| formula | space group | system | functional | remark | result | expt. |
|---|---|---|---|---|---|---|
| CdI2-type SiS₂ | - | - | DFT (LDA) | - | energy per atom referenced to the I4̄2d structure 1.68 meV atom⁻¹ | - |
| Nb₂IrPt₅ | I4/mmm | - | PET-OMat-S (machine-learned potential) | - | lowest zone-center optical phonon frequency (negative if imaginary) 61.21 cm^-1 | - |
| Ni₃PdIn₈ | Pm3̄m | - | DFT-PBEsol | - | lowest zone-center optical phonon frequency (negative if imaginary) 75.23 cm^-1 | - |
| TaVMoRu | P4mm | biaxially strained by +1.5% in the (100) plane | r²SCAN-L | - | atomic volume 15.5 Å3/atom | - |
| Sr4SbTe2Cl | I4/mmm | - | SevenNet-0+D3(BJ) (machine-learned potential) | - | C44 7.25 GPa; isotropic Poisson ratio (VRH) 0.320; isotropic aggregate VP 3.408 km s⁻¹; transverse sound velocity vt of the polycrystalline aggregate 1.753 km s⁻¹; elastic Debye temperature θD 178.0 K | - |
| BaSrCdTeO6 | Cm | on the lattice of BaSrZnTeO6 | DFT-HSE06 | - | theoretical direct band gap 3.887 eV | - |
| Mg₃ZnSTe₃ | R3m | - | MACE-MPA-0 (machine-learned potential) | - | lowest zone-center optical phonon frequency (negative if imaginary) 32.70 cm^-1 | - |
| MgCu2SiS2Se2 | Fmm2 | - | SOGGA11 | - | average electron effective mass 0.20 m_0 | - |
| 1T-SnSe₂ | - | +2.25% [11̄00] uniaxial strain, lateral dimensions fixed | HSE12 | - | theoretical electronic band gap 1.47 eV | unstrained SnSe2 (P-3m1): band gap 1.02 eV |
| Al₄C₂SSe | I4̄ | - | DFT-PBEsol | - | average electron effective mass 0.31 m_0 | - |
| In₄P₂AsSb | P4̄2m | - | DFT-PBEsol | - | atomic volume 28.3 Å3/atom | - |
| K₄SeTe | R3̄m | - | DFT-PBEsol | without LO-TO splitting | maximum zone-center phonon frequency (no LO-TO splitting) 126 cm^-1 | - |
| DyNi4Sn | Cmmm | - | DFT-PBEsol | - | net magnetization 0.80 Bohr magnetons per atom | - |
| MgCN₂ | P6₃/mmc | - | DFT-r2SCAN | - | formation enthalpy -0.78 eV per atom | MgCN2 (R-3m): formation enthalpy -61 kcal/mol (298 K) |
| TiMoSi₂C₄ | P3m1 | under 4 GPa pressure | r²SCAN+SOC | - | average DOS within approximately ±0.2 eV of the Fermi level 0.224 states/eV per atom | - |
| Hf₃Ti₃Fe₄Ni₂ | I4/mmm | - | AM05 | - | formation enthalpy -0.37 eV per atom | - |
| Ca₅NbO₆ | C2/m | ε_[100] = +1.2%, uniaxial | DFT-PBEsol | - | average DOS within approximately ±0.4 eV of the Fermi level 0.476 states/eV per atom; E(ε) − E(0) 1.094 meV atom⁻¹; uniaxial tensile stress (negative in compression) 2.321 GPa | - |
| Ge₂C | I4̄m2 | constrained to the Si₂C lattice | DFT-HSE06 | - | theoretical direct band gap 0.620 eV | - |
| Ti₆N | Cmmm | - | revTPSS | - | theoretical electronic band gap 0.00 eV | - |
| SrNiP | P-6m2 | - | DFT-r2SCAN | without LO-TO splitting | maximum zone-center phonon frequency (no LO-TO splitting) 323 cm^-1 | - |
| rock-salt AlP | - | - | DFT (LDA) | - | theoretical electronic band gap 0.00 eV | AlP (F-43m): band gap 2.45 eV (300 K, indirect absorption edge) |
| ZrNbMoN₃ | P3̄m1 | - | SevenNet-l3i5 (machine-learned potential) | - | C44 87.43 GPa; isotropic Poisson ratio (VRH) 0.345; isotropic aggregate VP 7.196 km s⁻¹; transverse sound velocity vt of the polycrystalline aggregate 3.501 km s⁻¹; elastic Debye temperature θD 526.8 K | - |
| AgAuO₂ | Cmcm | - | DFT-r2SCAN | doubtful: it relaxed to a cell whose proportions differ from the given one's by over 8% | formation enthalpy -0.08 eV per atom | - |
| Zr₂AuZn | P4/mmm | - | mBEEF | - | formation enthalpy -0.47 eV per atom | - |